DFT results

* YTaO4 in Cmc21, no. 36: r2SCAN meta-GGA (remark: doubtful) mean electron effective mass 1.59 m_e
* Ba3SrGe2O8 in Amm2, no. 38: rigid-ion Morse (force field) volume 14.3 Å³/atom
* Nb7W5 in Cmmm, no. 65: SOGGA11 density of states within about 0.4 eV of the Fermi level 0.833 states/eV per atom
* SbGa3P2As2 in R3m, no. 160: DFT (PBEsol) volume 23.4 Å³/atom
* Hf4ZrMn5 in P4/mmm, no. 123, spins alternating (100) planes: DFT (PBEsol) (remark: doubtful) density of states within about 0.4 eV of the Fermi level 1.416 states/eV per atom
* Ga4Al2N3AsP2 in R3, no. 146, +0.8% biaxial strain in the (0001) plane: BLYP density of states within about 0.4 eV of the Fermi level 0.078 states/eV per atom
* Ti5Mo3C2N2 in C2, no. 5: PET-MAD-S 1.6 (machine-learned potential) lowest optical phonon at the zone centre (negative if imaginary) 81.07 cm⁻¹
* B4P3As in I-42m, -3% uniaxial strain along [001], other dimensions held: DFT (PBEsol) (remark: doubtful) static dielectric constant 9.8
* anticotunnite Li2O: MACE-MPA-0 (machine-learned potential) volume 8.1 Å³/atom; vs measured: Li2O (Fm-3m): volume = 8.19 Å³/atom (diffraction)
* Li2PtH6 in Fm-3m, -1% uniaxial strain along [110]: DFT (PBEsol) theoretical band gap 2.43 eV
* VRh7 in P-6m2, on the lattice of VCo7: DFT (PBEsol) elastic constant C33 1414 GPa, elastic constant C44 227.9 GPa, Poisson's ratio (Hill average) 0.342, longitudinal speed of sound in a polycrystal 8.989 km/s, transverse speed of sound in a polycrystal 4.411 km/s, elastic Debye temperature 674.4 K
* RhPtAgAl in F-43m, no. 216: DFT (PBEsol) volume 14.9 Å³/atom
* VW3Se7Te in P3m1: DFT (PBEsol) density of states within about 0.4 eV of the Fermi level 0.192 states/eV per atom, spin polarisation near the Fermi level -7.53 %, largest spin moment on one atom 0.978 μB
* C4H5F2NO2 in P21/c, no. 14, at 4.5 GPa: HSE06+D3(BJ) volume 7.7 Å³/atom; vs measured: C4H5F2NO2 (P21/c) at ambient pressure: volume = 9.49 Å³/atom (293 K, diffraction)
* La3Au3Sb2AsH3 in R3: DFT (PBEsol) elastic constant C33 97.15 GPa, elastic constant C44 53.24 GPa, Poisson's ratio (Hill average) 0.269, longitudinal speed of sound in a polycrystal 3.891 km/s, transverse speed of sound in a polycrystal 2.186 km/s, elastic Debye temperature 269.4 K
* Pb2Mg5S4Se3 in R3m, no. 160: HSE06 hybrid DFT theoretical band gap 1.37 eV